(110) FePt₄ surface (space group I4/m), 8.7 Å film by HISS (remark: doubtful: the cells may be in different spin or electronic states, so their differences needn't come from the stated change) => work function 5.32 eV
(100) Pd₅Ag₇ surface (space group C2/m), 19.3 Å film by SevenNet-0 (machine-learned potential) => surface formation energy 1.19 J m⁻²
Mg₂Sc₄SnSi₃ (space group Amm2) by r2SCAN => mean bond length at the Si site for 9-fold coordination 2.799 Å
Al₅NAs₄ (space group Cm), neutral interstitial fluorine (Fᵢ), 30-atom cell, from the pure elements by r2SCAN+D3(BJ)-ATM => defect formation energy -3.91 eV
(001) HfCrAl₄ surface (space group Pmma), 6.6 Å film by MACE-MPA-0 (machine-learned potential) => surface formation energy 1.25 J m⁻²
MnCN₂ (space group R3̄m) by PBEsol+U => maximum site-projected spin moment 4.592 μB
Fe₄Co₅Al₃ (space group Imm2) by PET-OMat-S (machine-learned potential) => K0 202 GPa
SrMgZn₂Si₂ (space group C2/m) by AM05 => DOS within ~0.4 eV of EF 0.214 states/eV per atom
Ti2NbSn (space group Cmcm), (001) surface, 4.7 Å film by MS-B86bl (remark: doubtful: the cells may differ in a second way, such as a distortion that only some of them made, so their differences needn't come from the stated change) => DOS within ~0.2 eV of EF 1.193 states/eV per atom
TeO3 (space group R-3c) by HSE06 => computed bandgap energy 3.01 eV [measured: band gap = 3.1 eV (reanalysis of a published diffuse reflectance spectrum)]
LaVOSe₂ (space group C2/m) by r2SCAN (remark: doubtful) => DOS within ~0.2 eV of EF 0.150 states/eV per atom
Pt (space group Fm-3m), (311) surface, 3.5 Å film by r2SCAN+SOC => work function 5.33 eV [measured: Pt (Fm-3m): work function = 5.65 eV (photoelectric effect and contact potential difference)]
Hf₃Cu₂Zn₃ (space group P6̄2m), cadmium replacing copper (Cd(Cu)), 1 in 6 by OFR2 (remark: doubtful: it includes the strain energy of another functional's geometry) => substitution energy E_sub 1.10 eV
M'-YTaO4 (space group P2/c), Sr substituting for Y, 1 in 4 by r2SCAN => unit-cell edge length a 5.148 Å, cell length b 5.526 Å, length of lattice vector c 5.372 Å, average distance from the impurity site to the 8 nearest atoms 2.509 Å, per-atom volume change ΔV/V0 3.281 %
V2IrC, (11-20) film, about 7 Å thick (on the ordered crystal's own axes), with Ru for the outermost Ir by optB88-vdW => DOS within ~0.2 eV of EF 0.855 states/eV per atom
PdCu₄Sb (space group F4̄3m), neutral antimony-on-palladium antisite defect (Sb(Pd)), 24-atom cell, from the pure elements by SevenNet-0 (machine-learned potential) => defect formation energy 1.09 eV